Calculated properties

When VRuB3 in Cmcm is calculated with r2SCAN meta-GGA, the elastic constant C44 is 209 GPa, the elastic constant C55 is 199 GPa and the elastic constant C66 is 167 GPa.

When K4ReO5 in I4 is calculated with r2SCAN meta-GGA, the effective density of states for holes at room temperature is 5.5e+20 per cm³, the spacing between the uppermost valence band and the next one of like spin is 2.48 eV and the magnitude of the VBM offset between spin channels is 2.27 eV.

We ran r2SCAN meta-GGA on the 193Ir Mössbauer parameters of La3Ir2 in R-3c and found that its isomer shift (IS) at the Ir site relative to Ir metal is 3.27 mm/s.

When V4W2Al3C3 in C2/c is calculated with r2SCAN meta-GGA, the average interband dielectric loss factor ε″ over the 800–2500 nm band is 24.

When La2RhCuGe2 in P-6m2 is calculated with r2SCAN meta-GGA, the volume is 22 Å3/atom.

When La2Ni4Ga3 in Cmce is calculated with r2SCAN meta-GGA, the La 5d orbital occupancy per atom is 2.4, the centre of gravity of the occupied La 5d states with respect to the Fermi energy is -2.81 eV, the La 4f orbital occupancy per atom is 0.2, the centre of gravity of the occupied La 4f states with respect to the Fermi energy is -1.81 eV, the Ni 3d orbital occupancy per atom is 8.9 and the centre of gravity of the occupied Ni 3d states with respect to the Fermi energy is -2.00 eV.

When TlPuBr5 in C2/c is calculated with r2SCAN+rVV10, the energy above the convex hull is 63 meV per atom, the cohesion energy is 3.29 eV per atom, the theoretical density is 5.90 g cm⁻³ and the formation enthalpy with spin-orbit coupling is -1.354 eV per atom.

We ran r2SCAN meta-GGA on Fe3CoB4 in Pm and found that its fractional change in magnetic moment per fractional change in volume is 2.15 and its bulk modulus of elasticity is 235 GPa.

When Ca5Ag2Au2 in Cmce is calculated with r2SCAN meta-GGA, the Ag 4d orbital occupancy per atom is 9.9, the centre of gravity of the occupied Ag 4d states with respect to the Fermi energy is -5.09 eV, the Au 5d orbital occupancy per atom is 9.9 and the centre of gravity of the occupied Au 5d states with respect to the Fermi energy is -4.89 eV.

When TlBiSeS in R3m is calculated with r2SCAN+rVV10, the ΔHf is -0.5 eV per atom.

When Ca2FeSbO6 in P2_1/m is calculated with r2SCAN+U, the K0 is 166 GPa.

We ran r2SCAN meta-GGA on La3Au4In7 in C2/m and found that its ΔHf is -0.7 eV per atom.

We ran r2SCAN meta-GGA on Cs2ZrO3 in Cmcm and found that its energy separation ΔE to the next valence band is 0.00 eV.

When CoIr4Ga5 in P4/mmm is calculated with r2SCAN meta-GGA, the Ga 4p orbital occupancy per atom is 2.2 and the centre of gravity of the occupied Ga 4p states with respect to the Fermi energy is -5.36 eV.

Experimentally, GdAl2 (Fd-3m) has a bulk modulus of 80 GPa. When GdAl2 in Fd-3m is calculated with r2SCAN meta-GGA, the K0 is 82 GPa.

We ran r2SCAN meta-GGA on Sc3ZrRu4 in R-3m and found that its wavelength of the reflectance dip is 720 nm and its reflectivity at the dip wavelength is 35 %.